Simulation summary

We ran PET-OMat-S (machine-learned potential) on AlScInN<sub>3</sub> (C2/m, #12) (C2 site ordering, fraction of unlike pairs = 57%) and found that its volume is 11.0 Å³ per atom.
When Ta<sub>2</sub>NbN<sub>3</sub> (P-62m, #189) (external pressure of 4 GPa) is calculated with rSCAN, the calculated band gap is 0.00 eV.
When WSnS<sub>4</sub> (I-4, #82) is calculated with GGA-PBE, the hole mass (harmonic mean over directions) is 0.707 m_e.
We ran TPSS on GeSi<sub>13</sub> (R3m, #160) and found that its electron effective mass is 0.27 electron masses.
When MoSeTe (P6<sub>3</sub>mc, #186) (external pressure of 2 GPa) is calculated with MS2, the electron effective mass is 0.49 electron masses.
We ran PET-OMat-S (machine-learned potential) on Sn3CGe2 (P3m1) and found that its volume is 25.3 Å³ per atom.
When CrAu<sub>4</sub> (I4/m, #87) (uniaxial strain ε = -1% along [100]) is calculated with GGA-PBEsol, the calculated band gap is 0.00 eV.
When HfZrSe<sub>4</sub> (P-4m2, #115) is calculated with PET-OMAD-S (machine-learned potential), the lowest optical phonon at the zone centre (negative if imaginary) is -49.08 cm⁻¹.
Experiment gives ZrGeO4 (I41/a) a volume of 10.41 Å³/atom (diffraction). When ZrGeO4 (P2/c) is calculated with GGA-PBE, the volume is 12.7 Å³ per atom.
We ran HSE06@PBE on Ga<sub>4</sub>N<sub>3</sub>P (P-6m2, #187) and found that its calculated smallest direct gap is 0.919 eV.
When Sr<sub>2</sub>HfZrO<sub>6</sub> (I4/m, #87) is calculated with PW91, the volume is 14.1 Å³ per atom.
We ran PET-MAD-S 1.6 (machine-learned potential) on Ti<sub>4</sub>PtPd<sub>3</sub>Si<sub>8</sub> (Pm, #6) (remark: without LO-TO splitting) and found that its highest zone-center phonon is 477 cm⁻¹.
When SrSm<sub>2</sub>MnO<sub>5</sub> (P4/mbm, #127) is calculated with PBE+U, the lattice constant a is 6.668 Å and the lattice constant c is 5.725 Å.
When W2TeO9 (Cmmm) (-3.6% uniaxial strain along [100]) is calculated with GLLB-SC (remark: doubtful), the hole mass (harmonic mean over directions) is 2.040 m_e.
When Li2MgMnF7 (Ima2) is calculated with r²SCAN, the calculated gap between filled and empty bands at the mesh's k-points, which can be wider than the band gap (0 if under 0.1 eV) is 0.97 eV.
We ran SCAN on Hf<sub>2</sub>Ag (I4/mmm, #139) (external pressure of 3 GPa) and found that its density of states within about 0.2 eV of the Fermi level is 0.363 states/eV per atom and its mean Fermi velocity is 5.123 10⁵ m/s.